Compound  Symmetry  System  Functional  Remark  Theoretical bandgap energy [eV]  measured
MoSTe  -  nanosheet, two monolayers in the same orientation, sulfur above molybdenum  PBE+D3(BJ)  doubtful: the gap is so narrow that the bands may be crossed or inverted  0.1  -
LuAuSn  P63mc  -  optB88-vdW  -  0.0  -
rocksalt AgCl  Fm-3m  -  PBE0@PBE  -  3.1  band gap 3.2 eV (rock-salt, 300 K, indirect)
Ta-Nb-W compound TaNbW4  Cmmm  1/1 superlattice  DFT (PBE)  -  0.0  -
InGa3As2Sb2  Pm  -  DFT (PBEsol)  -  0.0  -
ZrSnSSe3  P3m1  1/1 superlattice  DFT-LDA  -  0.3  -
MoTe2 (molybdenum telluride)  -  nanosheet, bilayer, 180° twist, Te on top of Te  MS2  -  1.1  -
CdF2 (cadmium fluoride)  -  nanosheet, parallel bilayer, F-on-F stacking  DFT-LDA  -  3.4  -
NaMgAs (sodium magnesium arsenide)  P4/nmm  -  DFT (PBE)  -  1.1  -
Mg2CdZnSe4  C2/m  -  GLLB-SC  -  1.4  -
WS2  -  sheet, two layers, turned 180°, S over W  HSE06@PBE  -  1.9  -
Bi2Se3  -  sheet  DFT-LDA  -  0.8  -
Ruddlesden–Popper Li2SrNb2O7  I4/mmm  -  HSE06@PBE  -  3.5  -
chalcopyrite CuGaSe2  -  -  BLYP  -  0.0  band gap 1.67 eV (chalcopyrite)
BiSbSeTe2  -  sheet, two layers, parallel, Te over Se  HSE06 hybrid DFT  -  0.7  -
SnBiSbTe4  -  nanosheet, 2L, θ = 180°, Te atop Sb  HSE06@PBE  -  0.7  -
GdN (gadolinium nitride)  Fm-3m  -  HSE06 hybrid DFT  -  0.0  GdN (Fm-3m): band gap 0.95 eV (film, 95 nm, optical absorption)
CdMgZn2Se4 (cadmium magnesium zinc selenide)  P-42m  -  PBE0  -  2.9  -
Ca-Al-In compound CaAlIn  Imma  1/1 superlattice  r2SCAN meta-GGA  -  0.0  -
NbMoSSe3  Pmm2  -  r2SCAN meta-GGA  -  0.0  -
In2GaP2As  Imm2  -  PBE+D2  -  0.3  -
SnS2 (tin sulfide)  -  nanosheet, bilayer, 180° twist, S on top of S  HSE06@PBE  -  2.2  -
Ga2TeSe  -  nanosheet, two monolayers in the same orientation, tellurium above gallium  HSE06 hybrid DFT  -  1.7  -
BeBrCl  Ima2  1/1 superlattice  DFT-LDA  -  5.4  -